Simulation summary

Compound, Symmetry, Case, Theory, Remark, Result, expt.
4H-GaSe, -, -, PBE+D3(BJ), -, calculated widest gap near the Fermi level 0.816 eV; calculated gap between filled and empty levels 0.816 eV, "GaSe (P63mc): band gap = 3.5 eV (film, 1 layer, 77 K, scanning tunnelling spectroscopy)"
α-Bi2O3, "P21/c, #14", "(010)-oriented surface, 12.1 Å film", rSCAN, -, calculated smallest direct gap 2.731 eV, "bulk Bi2O3 (β, tetragonal, P-421c): band gap = 2.58 eV"
NbMnGe, "P-62m, #189", "(10-10)-oriented surface, 11.0 Å film", r²SCAN, -, net moment 0.75 μB/atom, -
B20 RhGe, P213, -, LDA, doubtful, density of states within about 0.2 eV of the Fermi level 0.218 states/eV per atom, -
PaBr4, "I41/amd, #141", "(101)-oriented surface, 11.8 Å film", r²SCAN, -, net moment 0.20 μB/atom, -
Mg2ZnO3, "Immm, #71", "(001)-oriented surface, 18.2 Å film", LDA, -, electron affinity 3.29 eV, -
ZrTiO4, "Pmc21, #26", "Ti_i⁰ defect, 24-atom cell", PBE+U, -, net spin moment of the cell 2 μB; largest spin moment on one atom 1.141 μB, -
Ga3NPAs, "P3m1, #156", -, GGA-PBE, -, bulk modulus 82 GPa, -
CaMg7O2F12, "Pm, #6", -, BLYP, doubtful: it includes the strain energy of another functional's geometry, energy of formation -3.49 eV/atom, -
Na3ClI2, "P-3m1, #164", -, GGA-PBE, -, energy of formation -1.52 eV/atom, -
Tl3Pb, P63/mmc, "(0001) surface, 11.2 Å film", rev-vdW-DF2, doubtful, density of states within about 0.2 eV of the Fermi level 0.480 states/eV per atom, -
PtSe2, -, two-dimensional crystal, optB88-vdW, -, electron affinity 4.45 eV, -
MnNiP, "P-62m, #189", "As_P defect (next to 6 Mn and 3 Ni), 1 in 9", r2SCAN+rVV10, doubtful: it includes the strain energy of another functional's geometry, substitution energy 0.91 eV, -
ZrVP, "Pnma, #62", "(001)-oriented surface, 11.7 Å film", GGA-PBEsol, -, mean distance to the nearest neighbour 2.483 Å; distance between the film's outermost nuclei 10.29 Å; shortest distance between two atoms 2.395 Å, -
osbornite (TiN), -, "(001)-oriented surface, 8.5 Å film", LDA (VWN), -, density of states within about 0.2 eV of the Fermi level 0.530 states/eV per atom, -
MgAl4, "P-1, #2", "(010)-oriented surface, 18.8 Å film", LDA, -, density of states within about 0.2 eV of the Fermi level 0.404 states/eV per atom, -